Computed values

When Te_Nb^× in Nb3Te4 (niobium telluride) (P6_3/m, no. 176) (28-atom host supercell) is calculated with PW91, the near-Fermi-level density of states (DOS, window half-width ≈ 0.4 eV) is 0.420 states/eV per atom.
When the (001) face of B1 cadmium selenide (film thickness 17.2 Å) is calculated with PBE, the E_vac − E_F is 5.1 eV.
When V_C^× (2-fold site) in rhombohedral boron carbide (C-rich limit, 60-atom supercell) is calculated with r²SCAN, the defect formation enthalpy ΔH_f is 0.4 eV.
When Vac_Zr^× in C15 ZrV2 (24-atom host supercell) is calculated with PBEsol, the near-Fermi-level density of states (DOS, window half-width ≈ 0.4 eV) is 1.504 states/eV per atom.
We ran PBEsol on the (10-10) face of hexagonal nickel(II) telluride (film thickness 13.8 Å) (remark: doubtful) and found that its film thickness t from the outermost nuclear positions is 12.53 Å.
We ran MACE-MPA-0 (machine-learned potential) on the (010) surface of PtPd5Si3 (Amm2) (11.1 Å film) and found that its γ_surf is 1.4 J/m^2.
When Zn2Sn2As3P (C2, no. 5) is calculated with r²SCAN, the density is 5.268 g/cc, the average distance from each atom to its closest neighbor is 2.451 Å, the cell length a is 13.02 Å, the unit cell dimension b is 5.816 Å, the c is 5.803 Å and the β (conventional cell) is 116.4 deg.
When the (010) surface of TiIrO4 (Cmmm) (12.9 Å film) is calculated with r²SCAN, the γ_surf is 1.0 J/m^2.
We ran PBE on the (010) face of ordered In0.75Al0.25P (Cm, no. 8) (film thickness 10.3 Å) and found that its calculated lowest direct band-gap energy E_dir is 1.318 eV. In the lab, In0.75Al0.25P (alloy, P63mc) shows a band gap of 2.05 eV (nanostructure, 300 K, cathodoluminescence).
We ran PET-OMat-S (machine-learned potential) on V_Au^× (site 1 of 2) in Pt3Au2Ag intermetallic (Amm2, no. 38) (36-atom cell, μ_i = μ_i(pure element)) and found that its defect formation enthalpy ΔH_f is 0.6 eV.
We ran PBEsol on Ge_Al in Ni4AlAs3 (nickel aluminum arsenide) (P-6m2, no. 187) (1 out of 4) and found that its energy of substitution is 0.1 eV.
We ran PBE on the (11-20) face of InGaNAs (R3m, no. 160) (film thickness 7.4 Å) and found that its VBM depth below vacuum is 4.6 eV.